Task: estimate the LDA result for TlLi<sub>2</sub>I<sub>3</sub> (space group P-4m2) (P = 3 GPa).
Answer: volume 28.5 Å³/atom

Q: What does r2SCAN give for Heusler SnCo<sub>2</sub>Sc ((001)-plane biaxial strain: +3%)?
A: The volume is 15.3 Å³/atom.
Experimentally, unstrained SnCo2Sc (Fm-3m) has a volume of 14.81 Å³/atom (diffraction).